Within mBEEF, orthorhombic In2AlBSb4 (Amm2, no. 38) is found to have a volume of 29 Å³/atom.
As measured, CdS (F-43m) has a highest zone-centre phonon of 246 cm⁻¹ (film, 4.1 nm, 100 K, in situ resonant Raman). zincblende CdS (F-43m, no. 216) was studied in DFT-r2SCAN (remark: without LO-TO splitting), where its highest zone-center phonon equals 228 cm-1.
In experiments on unstrained SrTiO3 (Pm-3m), the band gap is 3.31 eV (powder, diffuse reflectance). Within SCAN+rVV10, cubic SrTiO3 (Pm-3m) (+2.25% shear strain between [110] and [001]) is found to have a calculated band gap of 2.2 eV.
tetragonal VSbO5 (P4/nmm, no. 129) was studied in BEEF-vdW, where its lowest optical phonon at the zone centre (negative if imaginary) equals -71.69 cm⁻¹.